DFT results

- Pt2NiZn in I4/mmm, spins ferromagnetic: AM05 net magnetic moment 0.24 μB per atom
- Mn4PAs3 in Pm, +3.6% uniaxial strain along [001]: DFT-PBEsol net magnetic moment 0.76 μB per atom
- Ti2Co3Cu in #166: DFT (LDA) net magnetic moment 0.25 μB per atom
- MnCoGe in #189: MS-PBEl net magnetic moment 1.39 μB per atom [observed: MnCoGe (Pnma): saturation moment per atom = 1.29 μB (polycrystal, 2 K, magnetometry to 7 T)]
- CoPd5 in R32, -3% biaxial strain in the (0001) plane, other dimensions held: TASK net magnetic moment 0.66 μB per atom
- BeSrCaFeO6 in #216: SCAN net magnetic moment 0.40 μB per atom
- Nb4W2CoAg in #166, on the lattice of Nb4W2CoCu: DFT (r2SCAN) net magnetic moment 0.17 μB per atom
- CrO in P42/mmc: TASK net magnetic moment 0.00 μB per atom
- Ni8Zn in #139, +2% uniaxial strain along [110], other dimensions held: DFT-PBEsol net magnetic moment 0.41 μB per atom
- GdC2 in C2/m: r2SCAN+SOC net magnetic moment 2.32 μB per atom
- Fe2WCSn in #123: DFT (LDA) net magnetic moment 0.71 μB per atom
- Pb3Ni2O5 in Cmmm: DFT (r2SCAN) net magnetic moment 0.06 μB per atom
- Mg3WNi12 in #123: DFT-PBEsol net magnetic moment 0.16 μB per atom
- ordered Hf0.75Zr0.25Fe2 in #160: DFT (r2SCAN) net magnetic moment 1.22 μB per atom
- LaNiO6Cl in #149: BLYP (remark: not the ground state) net magnetic moment 0.00 μB per atom
- Co3Al2 in #123: DFT-PBEsol (remark: doubtful) net magnetic moment 0.40 μB per atom
- Fe3Ni in #10: rev-vdW-DF2 net magnetic moment 2.05 μB per atom
- NaCrSe2 in P-3m1, at 1.5 GPa: DFT (r2SCAN) net magnetic moment 0.75 μB per atom [observed: NaCrSe2 (R-3m) at ambient pressure: saturation moment per atom = 0.75 μB (single crystal, in a saturating field, 2 K, SQUID magnetometry)]
- PtCo3 in Imm2: DFT-PBEsol net magnetic moment 1.35 μB per atom
- FeB in Cmcm, spins parallel: DFT-PBEsol net magnetic moment 0.56 μB per atom [observed: FeB (Pnma): saturation moment per atom = 0.56 μB (extrapolated to 0 K)]
- BaFePtP2 in #22, -4.5% uniaxial strain along [110], other dimensions held: DFT-PBEsol net magnetic moment 0.00 μB per atom
- Mn2Rh5Cu in I4/mmm, at 4 GPa: DFT (r2SCAN) (remark: not the ground state) net magnetic moment 0.08 μB per atom
- α-NiMoO4 in C2/m, +2.4% biaxial strain in the (001) plane: r2SCAN+rVV10 net magnetic moment 0.33 μB per atom
- BaFe2As4O14 in #15: DFT (r2SCAN) (remark: not the ground state) net magnetic moment 0.48 μB per atom
- MnFe5Ga6 in #71: HSE03 (remark: not the ground state) net magnetic moment 1.32 μB per atom
- Cr2AgS4 in #227, spins parallel: DFT-PBEsol net magnetic moment 0.72 μB per atom
- CdCl2-type CoCl2: r2SCAN+SOC net magnetic moment 1.00 μB per atom
- Zr2FePd in #123, spins 120° spiral: DFT (LDA) net magnetic moment 0.00 μB per atom
- La3FeAl2O9 in #65: DFT (r2SCAN) net magnetic moment 0.33 μB per atom
- CrZn3 in #139, spins alternating (110) planes: DFT (r2SCAN) net magnetic moment 0.00 μB per atom
- U2TlSe6 in #71, +1.2% biaxial strain in the (001) plane: hybrid DFT (HSE06) net magnetic moment 0.48 μB per atom
- Co7Pd in #187, -0.5% biaxial strain in the (10-10) plane: DFT-PBEsol net magnetic moment 1.46 μB per atom